formula & space group & system & method & computed E$_{gap}$ [eV] & experimental value \\
\hline
YSeH & P$\bar{6}$m2, hexagonal & [11$\bar{2}$0] axis strained uniaxially by +2.4% & PBE0@PBE & 2.77 & - \\
hcp elemental lead & P6$_3$/mmc, hexagonal & - & DFT-LDA & 0.00 & Pb (phase not stated): band gap 0 eV (a metal, no gap) \\
AlBAs2 & P-4m2 & -0.5% uniaxial strain along [100] & HSE06@PBE & 1.25 & - \\
zinc-blende boron monophosphide & - & [111] axis strained uniaxially by +1% & HSE06@PBE & 1.93 & unstrained BP (F-43m): band gap 2.0 eV (298 K) \\
Nb$_2$IrCu intermetallic & Pmm2, orthorhombic & - & GGA-PBEsol & 0.00 & - \\
Ruddlesden-Popper Sr2TiO4 & I4/mmm & - & HSE & 3.45 & band gap 3.52 eV (powder, 295 K, diffuse reflectance) \\
Zn$_2$MgSe$_2$Te & P3m1, trigonal & fixed CdZn$_2$Se$_2$Te cell & PBE0 & 2.47 & - \\
aluminium arsenide & - & - & GW (G0W0 from PBE) & 1.98 & band gap 2.2 eV (298 K) \\
Ca2TeSe & P4/mmm & - & DFT-LDA & 1.37 & - \\
potassium lithium telluride KLiTe & P4/nmm, tetragonal & - & HSE & 3.40 & - \\
RuCoNiAl3 & P4mm & - & DFT-LDA & 0.00 & - \\
α-quartz beryllium difluoride & - & - & GGA-PBEsol & 8.38 & - \\
cadmium monosulfide & P6$_3$mc, hexagonal & - & HSE06@PBE & 2.08 & CdS (hexagonal (greenockite)): band gap 2.42 eV (direct) \\
potassium yttrium oxide KYO$_2$ & R$\bar{3}$m, rhombohedral & - & HSE & 5.60 & - \\
magnesium monoxide & - & at 6 GPa & GW (G0W0 from PBE) & 7.65 & MgO (rock-salt, Fm-3m) at ambient pressure: band gap 8.0 eV (approximate value) \\
zinc telluride & - & under biaxial strain of +3% in the (001) plane & HSE & 1.99 & unstrained ZnTe (F-43m): band gap 2.39 eV (2 K) \\